DFT results

According to r²SCAN+SOC, a S dopant on a P site in SrRhPF in P4/nmm, No. 129 (1-in-8 replacement) has a near-Fermi-level density of states (DOS, window half-width ≈ 0.4 eV) of 0.326 states/eV per atom.
According to rev-vdW-DF2, a Ga dopant on a Sn site in Ta2V3Sn in P6_3/mmc, No. 194 (16.7% Ga doping) has a near-Fermi-level density of states (DOS, window half-width ≈ 0.4 eV) of 1.118 states/eV per atom.
At the r²SCAN+SOC level, a Na dopant on a Sr site in orthorhombic SrCuO2 (1-in-8 replacement) shows a near-Fermi-level density of states (DOS, window half-width ≈ 0.4 eV) of 0.165 states/eV per atom.
According to PBEsol, a P dopant on a C site in Ti2VCN2 in I4mm, No. 107 (1-in-5 replacement) has a near-Fermi-level density of states (DOS, window half-width ≈ 0.4 eV) of 0.507 states/eV per atom.
According to PBEsol, an In dopant on a Pd site in CaPt3PdB in P6/mmm, No. 191 (1-in-6 replacement) has a near-Fermi-level density of states (DOS, window half-width ≈ 0.4 eV) of 0.385 states/eV per atom.
According to HSE06, neutral W on the Zn site in W2Rh3Zn in P4/mmm, No. 123 (calculated in a cell of 24 atoms) has a near-Fermi-level density of states (DOS, window half-width ≈ 0.4 eV) of 0.334 states/eV per atom.
At the r2SCAN level, Hf3Nb3SnSi in R-3, No. 148 shows a near-Fermi-level density of states (DOS, window half-width ≈ 0.4 eV) of 0.897 states/eV per atom and an energy relative to the composition-weighted average of Hf3Nb3Si2 and Hf3Nb3Sn2 in their R-3 forms of 18.25 meV atom⁻¹.
According to PBEsol, TaCo2Al in Fm-3m has a near-Fermi-level density of states (DOS, window half-width ≈ 0.4 eV) of 0.553 states/eV per atom, a spin polarization near the Fermi level of -5.75 % and a highest spin magnetic moment among all atomic sites of 0.978 μB. Measurements on it find an ordered moment of 0.75 μB (for Co).
According to r²SCAN+rVV10+SOC, Cu3Au-type Pt3In has a near-Fermi-level density of states (DOS, window half-width ≈ 0.4 eV) of 0.654 states/eV per atom.
According to HSE06, Zr3Ti3CoSe2 in P-62m, No. 189 has a near-Fermi-level density of states (DOS, window half-width ≈ 0.4 eV) of 0.489 states/eV per atom, a G_VRH of 86.50 GPa, a polycrystalline Young's modulus (Hill) of 216.3 GPa, a second-order elastic constant C11 of 240.7 GPa, a second-order elastic constant C12 of 89.57 GPa and a second-order elastic constant C13 of 97.53 GPa.
At the PBEsol level, Zr substituting for Ti in Ti2CrCo in Fm-3m (1 in 16) shows a near-Fermi-level density of states (DOS, window half-width ≈ 0.4 eV) of 1.072 states/eV per atom, a spin polarization near the Fermi level of -25.85 % and a highest spin magnetic moment among all atomic sites of 0.577 μB.
According to HSE06, a neutral Ti-on-Si antisite (site 8 of 8) in Zr2Ti5NiSi8 in Pm (32-atom cell) has a near-Fermi-level density of states (DOS, window half-width ≈ 0.4 eV) of 0.435 states/eV per atom.
At the LAK level, TiO in Fm-3m, No. 225 shows a near-Fermi-level density of states (DOS, window half-width ≈ 0.4 eV) of 0.690 states/eV per atom.
At the PBEsol level, an In dopant on a Ga site (site 4 of 5) in Ga5Al3N5P3 in P3m1, No. 156 (1-in-15 replacement) shows a near-Fermi-level density of states (DOS, window half-width ≈ 0.4 eV) of 0.083 states/eV per atom.
At the WC level, neutral Ni on the Rh site in Fe4Rh4Ni5 in P-1, No. 2 (calculated in a cell of 26 atoms) shows a near-Fermi-level density of states (DOS, window half-width ≈ 0.4 eV) of 1.052 states/eV per atom, a spin polarization near the Fermi level of -27.15 %, a net spin magnetization integrated over the cell of 34.73 μB and a highest spin magnetic moment among all atomic sites of 2.911 μB.
At the PBEsol level, a Sb dopant on an Al site (site 1 of 3) in MoAl5 in P6_322, No. 182 (1-in-30 replacement) shows a near-Fermi-level density of states (DOS, window half-width ≈ 0.4 eV) of 0.234 states/eV per atom.